Calculated properties

formula	symmetry	system	method	remark	result	lab value
In3GaO6	R-3	-	r2SCAN+rVV10	-	rigidity modulus 72 GPa; Young's modulus (Y) 190 GPa	-
MnSb2O6	P321	-	r2SCAN+U	the magnetic order is undecided	net magnetization 0.19 Bohr magnetons per atom	saturation moment per atom 0.5444 μB (trigonal chiral layered, powder, in a saturating field, 2.4 K, pulsed-field magnetisation)
Cu3AsTe4	I-42m	-	r2SCAN+rVV10	-	formation enthalpy -0.04 eV/atom	-
FeCuO3	C2/m	gap: HSE06, wavelength: 193, thickness: 500	r2SCAN+U with independent particles and HSE06's gap	-	variation of the optical absorption onset with polarisation 0.04 eV; α at λ = 193 nm 101.55 per μm; photovoltaic efficiency limit for an absorber thickness of 500 nm 29.8 %; electronic contribution to the relative permittivity at the independent-particle level 9.16	-
DyRbO2	R-3m	(0001) face	r²SCAN	-	specific surface energy 0.62 J m-2	-
RhNi2	Immm	-	r²SCAN	-	largest local moment 0.93 Bohr magnetons; saturation magnetization 0.86 T; energy advantage of parallel spin alignment over the best alternative arrangement 84 meV per magnetic atom	-
Sn4Na2O9	P-3c1	-	Boltzmann equation in r2SCAN+rVV10	-	fraction of the phonon thermal conductivity carried by interband tunneling at 300 K (r2SCAN BTE) 4.47 %; ratio of the largest to the smallest principal lattice thermal conductivity at 300 K in r2SCAN with van der Waals interactions 1.03; κ_lat along the lowest-conductivity axis (T = 300 K, r2SCAN+rVV10) 9.44 W/m-K; mode-averaged phonon linewidth normalized by frequency at 300 K in r2SCAN with van der Waals corrections 1.6 %; direction-averaged lattice contribution to the thermal conductivity at 300 K from Boltzmann transport theory at the r2SCAN level 9.64 W/m-K	-
Mn3ReAs4	Pm	-	r²SCAN	-	calculated band-gap energy 0.00 eV	-
Al2ZnGeN4	Pmn21	-	HSE06	-	calculated direct band gap 4.42 eV; bandgap calculated with spin–orbit coupling (SOC) 4.42 eV	-
Cd3MgSe4	P-43m	-	r²SCAN	-	rigidity modulus 16 GPa; Young's modulus (Y) 43 GPa	-
Ga3Mn2	P4/m	(210) face	r²SCAN	-	specific surface energy 1.13 J m-2	-
MgGaTiP3O12	R3c	-	r2SCAN+U	-	r2SCAN+U phonon thermal conductivity in the a direction at 300 K from Boltzmann transport theory 3.42 W/m-K; b-axis κL at 300 K from the phonon BTE with r2SCAN+U 3.42 W/m-K; κL along c at 300 K (r2SCAN+U, phonon BTE) 3.23 W/m-K; lattice thermal conductivity along the most conductive direction at 300 K (BTE, r2SCAN+U) 3.42 W/m-K; phonon mean free path at 50% cumulative lattice thermal conductivity at 300 K (BTE, r2SCAN+U) 27.9 nm; average lattice thermal conductivity of the isotopically pure crystal at 300 K (BTE, r2SCAN+U) 3.36 W/m-K	-
Nb3Sc2Ge3	Amm2	-	isotropic Eliashberg theory in r2SCAN	-	Tc (iso. Eliashberg, r2SCAN, incl. any SOC correction) 0.2 K	-
SnMg2GeP4	I-4	-	r²SCAN	-	lattice contribution to the thermal conductivity along a at 300 K (Boltzmann transport, r2SCAN functional) 17.55 W/m-K; BTE-calculated b-direction phonon thermal conductivity κph at 300 K in r2SCAN 17.55 W/m-K; lattice thermal conductivity along [001] at 300 K obtained by solving the BTE with r2SCAN force constants 19.20 W/m-K; phonon mean-free-path at a normalised accumulated thermal conductivity of 0.5 at 300 K (Peierls–Boltzmann equation, r²SCAN) 210.3 nm; isotopically pure average lattice thermal conductivity at 300 K (r2SCAN, BTE) 19.13 W/m-K; four-phonon contribution to the total scattering rate of heat-carrying phonons at 300 K (BTE, r2SCAN) 6.4 %	-
Sc2AlSi2	P4/mbm	-	r2SCAN+rVV10	-	bulk modulus 109 GPa	-
BeGeSb2	I-42d	-	r2SCAN+rVV10	-	net magnetization 0.00 Bohr magnetons per atom	-